Calculated properties

| Formula | Space group | Theory | Result | experiment |
|---|---|---|---|---|
| AgLuCaS$_{3}$ | C2/m | r2SCAN shifted to the HSE06 gap | n$_{∞}$ 2.47; electronic dielectric constant 6.10; refractive index n (λ = 589 nm) 2.63; long-wavelength refractive-index anisotropy 0.036; optical birefringence at 589 nm 0.050; E$_{onset}$ (direct absorption, α = 1/μm) 2.68 eV | - |
| yellow-phase rubidium tin triiodide | - | r2SCAN+rVV10 shifted to the HSE06 gap | n$_{∞}$ 2.31; electronic dielectric constant 5.33; refractive index n (λ = 589 nm) 2.51; long-wavelength refractive-index anisotropy 0.082; optical birefringence at 589 nm 0.098; E$_{onset}$ (direct absorption, α = 1/μm) 2.71 eV | - |
| ordered AgInTe$_{1.5}$S$_{0.5}$ | C2 | r2SCAN+rVV10 shifted to the HSE06 gap | n$_{∞}$ 2.90; electronic dielectric constant 8.44; refractive index n (λ = 589 nm) 3.34; long-wavelength refractive-index anisotropy 0.025; optical birefringence at 589 nm 0.061; E$_{onset}$ (direct absorption, α = 1/μm) 1.18 eV | - |
| Nb$_{2}$AgO$_{6}$ | P2$_{1}$/c | r2SCAN shifted to the HSE06 gap | n$_{∞}$ 2.74; electronic dielectric constant 7.53; refractive index n (λ = 589 nm) 2.14; long-wavelength refractive-index anisotropy 0.427; optical birefringence at 589 nm 0.124; E$_{onset}$ (direct absorption, α = 1/μm) 1.94 eV | - |
| C18H26N2O10P2 | P-1 | r2SCAN+rVV10 shifted to the HSE06 gap | n$_{∞}$ 1.65; electronic dielectric constant 2.74; refractive index n (λ = 589 nm) 1.68; long-wavelength refractive-index anisotropy 0.214; optical birefringence at 589 nm 0.233; Abbe's number 40 | - |
| Rb3MoF6 | P21/c | r2SCAN+U shifted to the HSE06 gap | n$_{∞}$ 1.49; electronic dielectric constant 2.23; refractive index n (λ = 589 nm) 1.50; long-wavelength refractive-index anisotropy 0.002; optical birefringence at 589 nm 0.003; Abbe's number 69 | - |
| SnCoZrLi | F$\bar{4}$3m | r2SCAN shifted to the HSE06 gap | n$_{∞}$ 4.19; electronic dielectric constant 17.5; refractive index n (λ = 589 nm) 6.07; E$_{onset}$ (direct absorption, α = 1/μm) 2.19 eV; computed offset of the absorption onset above the band gap 0.68 eV; E$_{onset}$ (direct absorption, α = 10/μm) 2.23 eV | - |
| PbTiO3 | P21/m | r2SCAN shifted to the HSE06 gap | n$_{∞}$ 2.21; electronic dielectric constant 4.89; refractive index n (λ = 589 nm) 2.29; long-wavelength refractive-index anisotropy 0.112; optical birefringence at 589 nm 0.126; Abbe's number 21 | PbTiO3 (P4mm): refractive index = 2.668 (ceramic, at 633 nm, 300 K, ellipsometry), electronic permittivity = 7 (300 K) |
| Cu2MoTe4 | I-42m | r2SCAN+rVV10 shifted to the HSE06 gap | n$_{∞}$ 3.65; electronic dielectric constant 13.3; refractive index n (λ = 589 nm) 4.04; long-wavelength refractive-index anisotropy 0.109; optical birefringence at 589 nm 0.123; E$_{onset}$ (direct absorption, α = 1/μm) 1.04 eV | - |
| trinickel tellurate | R$\bar{3}$ | r2SCAN+U shifted to the HSE06 gap | n$_{∞}$ 2.01; electronic dielectric constant 4.04; refractive index n (λ = 589 nm) 2.06; long-wavelength refractive-index anisotropy 0.019; optical birefringence at 589 nm 0.022; Abbe's number 28 | - |
| C14H12N4O5 | P-1 | r2SCAN+rVV10 shifted to the HSE06 gap | n$_{∞}$ 2.02; electronic dielectric constant 4.10; refractive index n (λ = 589 nm) 2.43; long-wavelength refractive-index anisotropy 0.924; optical birefringence at 589 nm 1.601; E$_{onset}$ (direct absorption, α = 1/μm) 2.34 eV | - |
| SnMgBa$_{2}$Se$_{5}$ | Cmc2$_{1}$ | r2SCAN+rVV10 shifted to the HSE06 gap | n$_{∞}$ 2.60; electronic dielectric constant 6.74; refractive index n (λ = 589 nm) 2.70; long-wavelength refractive-index anisotropy 0.175; optical birefringence at 589 nm 0.229; E$_{onset}$ (direct absorption, α = 1/μm) 0.83 eV | - |
| Li$_{2}$RbF$_{3}$ | I4/mmm | r2SCAN shifted to the HSE06 gap | n$_{∞}$ 1.43; electronic dielectric constant 2.06; refractive index n (λ = 589 nm) 1.44; long-wavelength refractive-index anisotropy 0.006; optical birefringence at 589 nm 0.007; Abbe's number 110 | - |
| Bi$_{2}$AcRb$_{3}$S$_{6}$ | C2/m | r2SCAN+rVV10 shifted to the HSE06 gap | n$_{∞}$ 2.48; electronic dielectric constant 6.14; refractive index n (λ = 589 nm) 2.68; long-wavelength refractive-index anisotropy 0.170; optical birefringence at 589 nm 0.231; Abbe's number 9.3 | - |
| SrLaO$_{4}$ | Cm | r2SCAN shifted to the HSE06 gap | n$_{∞}$ 1.96; electronic dielectric constant 3.83; refractive index n (λ = 589 nm) 2.58; long-wavelength refractive-index anisotropy 0.212; optical birefringence at 589 nm 0.142; E$_{onset}$ (direct absorption, α = 1/μm) 2.08 eV | - |
| TaRhBa$_{2}$O$_{6}$ | P6$_{3}$/mmc | r2SCAN shifted to the HSE06 gap | n$_{∞}$ 2.21; electronic dielectric constant 4.89; refractive index n (λ = 589 nm) 2.28; long-wavelength refractive-index anisotropy 0.052; optical birefringence at 589 nm 0.064; Abbe's number 24 | - |
| MoAlCa$_{2}$O$_{6}$ | P2$_{1}$/c | r2SCAN+U shifted to the HSE06 gap | n$_{∞}$ 2.24; electronic dielectric constant 5.03; refractive index n (λ = 589 nm) 2.02; long-wavelength refractive-index anisotropy 0.039; optical birefringence at 589 nm 0.107; E$_{onset}$ (direct absorption, α = 1/μm) 1.74 eV | - |
| Zr2I3Cl3 | Amm2 | r2SCAN+rVV10 shifted to the HSE06 gap | n$_{∞}$ 3.04; electronic dielectric constant 9.22; long-wavelength refractive-index anisotropy 2.239; optical birefringence at 589 nm 1.625; E$_{onset}$ (direct absorption, α = 1/μm) 0.92 eV; computed offset of the absorption onset above the band gap 0.11 eV | - |
| C$_{15}$H$_{17}$N$_{3}$O$_{2}$ | P2$_{1}$ | r2SCAN+rVV10 shifted to the HSE06 gap | n$_{∞}$ 1.74; electronic dielectric constant 3.04; refractive index n (λ = 589 nm) 1.78; long-wavelength refractive-index anisotropy 0.241; optical birefringence at 589 nm 0.278; Abbe's number 26 | - |
| UPrBa$_{2}$O$_{6}$ | I4/m | r2SCAN+U shifted to the HSE06 gap | n$_{∞}$ 1.99; electronic dielectric constant 3.95; refractive index n (λ = 589 nm) 2.03; long-wavelength refractive-index anisotropy 0.035; optical birefringence at 589 nm 0.037; Abbe's number 36 | - |
| stibnite Sb2S3 | Pnma | r2SCAN+rVV10 shifted to the HSE06 gap | n$_{∞}$ 3.37; electronic dielectric constant 11.4; refractive index n (λ = 589 nm) 4.17; long-wavelength refractive-index anisotropy 0.553; optical birefringence at 589 nm 0.979; E$_{onset}$ (direct absorption, α = 1/μm) 1.98 eV | refractive index = 4.49 (stibnite, at 589.3 nm, lower of two directional values), electronic permittivity = 9.5 (along c, 320 K, infrared reflectance), size of the birefringence = 0.37 (stibnite, single crystal, at 431 nm, difference of two measured principal indices) |
| MoAs$_{2}$O$_{7}$ | P2$_{1}$/c | r2SCAN+U+rVV10 shifted to the HSE06 gap | n$_{∞}$ 1.98; electronic dielectric constant 3.93; refractive index n (λ = 589 nm) 2.04; long-wavelength refractive-index anisotropy 0.062; optical birefringence at 589 nm 0.075; Abbe's number 25 | - |
| GaBiSr$_{3}$O$_{6}$ | P2$_{1}$/c | r2SCAN shifted to the HSE06 gap | n$_{∞}$ 2.00; electronic dielectric constant 3.99; refractive index n (λ = 589 nm) 2.06; long-wavelength refractive-index anisotropy 0.018; optical birefringence at 589 nm 0.024; Abbe's number 23 | - |
| Cs$_{2}$BrClF$_{8}$ | Immm | r2SCAN shifted to the HSE06 gap | n$_{∞}$ 1.65; electronic dielectric constant 2.73; refractive index n (λ = 589 nm) 1.68; long-wavelength refractive-index anisotropy 0.343; optical birefringence at 589 nm 0.371; Abbe's number 36 | - |
| SnBiCsI$_{6}$ | P312 | r2SCAN shifted to the HSE06 gap + spin-orbit coupling | n$_{∞}$ 2.31; electronic dielectric constant 5.32; refractive index n (λ = 589 nm) 2.67; long-wavelength refractive-index anisotropy 0.039; optical birefringence at 589 nm 0.168; E$_{onset}$ (direct absorption, α = 1/μm) 1.95 eV | - |
| GaNb4Te8 | R3m | r2SCAN+rVV10 shifted to the HSE06 gap | n$_{∞}$ 4.12; electronic dielectric constant 16.9; refractive index n (λ = 589 nm) 3.36; long-wavelength refractive-index anisotropy 0.100; optical birefringence at 589 nm 0.110; E$_{onset}$ (direct absorption, α = 1/μm) 0.90 eV | - |
| NiFrCl$_{3}$ | P6$_{3}$/mmc | r2SCAN+U+rVV10 shifted to the HSE06 gap | n$_{∞}$ 1.79; electronic dielectric constant 3.22; refractive index n (λ = 589 nm) 1.82; long-wavelength refractive-index anisotropy 0.029; optical birefringence at 589 nm 0.032; Abbe's number 39 | - |
| gallium monosulfide | P$\bar{6}$m2 | r2SCAN+rVV10 shifted to the HSE06 gap | n$_{∞}$ 2.49; electronic dielectric constant 6.20; refractive index n (λ = 589 nm) 2.63; long-wavelength refractive-index anisotropy 0.046; optical birefringence at 589 nm 0.020; E$_{onset}$ (direct absorption, α = 1/μm) 2.92 eV | GaS (P63/mmc): refractive index = 2.715 (at 633 nm); GaS (hexagonal, P63/mmc): electronic permittivity = 5.3 (along c) |
| FrBCl$_{4}$ | Pmn2$_{1}$ | r2SCAN+rVV10 shifted to the HSE06 gap | n$_{∞}$ 1.64; electronic dielectric constant 2.68; refractive index n (λ = 589 nm) 1.65; long-wavelength refractive-index anisotropy 0.016; optical birefringence at 589 nm 0.017; Abbe's number 54 | - |
| HoSrSi$_{4}$N$_{7}$ | P6$_{3}$mc | r2SCAN shifted to the HSE06 gap | n$_{∞}$ 2.11; electronic dielectric constant 4.46; refractive index n (λ = 589 nm) 2.16; long-wavelength refractive-index anisotropy 0.010; optical birefringence at 589 nm 0.013; Abbe's number 35 | - |
| potassium hexabromohafnate | Fm$\bar{3}$m | r2SCAN+rVV10 shifted to the HSE06 gap | n$_{∞}$ 1.88; electronic dielectric constant 3.54; refractive index n (λ = 589 nm) 1.94; Abbe's number 21; E$_{onset}$ (direct absorption, α = 1/μm) 4.35 eV; computed offset of the absorption onset above the band gap 0.14 eV | - |
| Li3Y2AcS6 | C2/m | r2SCAN shifted to the HSE06 gap | n$_{∞}$ 2.27; electronic dielectric constant 5.14; refractive index n (λ = 589 nm) 2.37; long-wavelength refractive-index anisotropy 0.086; optical birefringence at 589 nm 0.100; Abbe's number 16 | - |